ordered Si₀.₅Ge₀.₁₂₅Sn₀.₃₇₅ (P2) (uniaxially strained by -1.2% along [001]) was studied in AM05, where its near-Fermi-level density of states (DOS, window half-width ≈ 0.2 eV) equals 0.036 states/eV per atom, its ΔE vs. the undeformed cell equals 0.863 meV per atom and its uniaxial normal stress (compression negative) equals -0.878 GPa.

GaAgRbF₆ (C2) was studied in r2SCAN meta-GGA (remark: doubtful: the average over energy may be far from the value at the Fermi level itself, and can even change the other way), where its near-Fermi-level density of states (DOS, window half-width ≈ 0.2 eV) equals 0.613 states/eV per atom.

Within GGA-PBEsol, CoLaH₆ (R3̄m) ((0001) plane strained biaxially by -1%) is found to have a frequency of the lowest Γ-point optical mode (negative values denote imaginary frequencies) of 108.8 cm⁻¹, an ε∞ (isotropic average) of 8.547, a n∞ (orientational average) of 2.924 and a birefringence Δn (ne − no) of 0.049.

CuTi₃ (Fm3̄m) was studied in DFT-LDA (remark: doubtful), where its cell volume per atom equals 14.3 Å³/atom. In the lab, CuTi3 (P4/mmm) shows a volume of 15.53 Å³/atom (diffraction).

V3Mo5 (P4/mmm) (-1.5% biaxial strain in the (001) plane) was studied in HSE06 hybrid DFT, where its calculated energy band gap equals 0.00 eV.

Within r2SCAN meta-GGA, PbTl₂HgCl₄ (C2/m) ((100) plane strained biaxially by -1%) (remark: without LO-TO splitting) is found to have a maximum zone-center phonon frequency (no LO-TO splitting) of 197 cm⁻¹.

SnC (P42/mnm) (-0.5% uniaxial strain along [001]) was studied in r2SCAN meta-GGA (remark: doubtful), where its ε∞ (isotropic average) equals 8.844 and its n∞ (orientational average) equals 2.974.

ordered Sn₀.₁₂₅Ge₀.₂₅Si₀.₆₂₅ (Pmm2) was studied in MACE-MPA-0 (machine-learned potential) (remark: without LO-TO splitting), where its maximum zone-center phonon frequency (no LO-TO splitting) equals 395 cm⁻¹.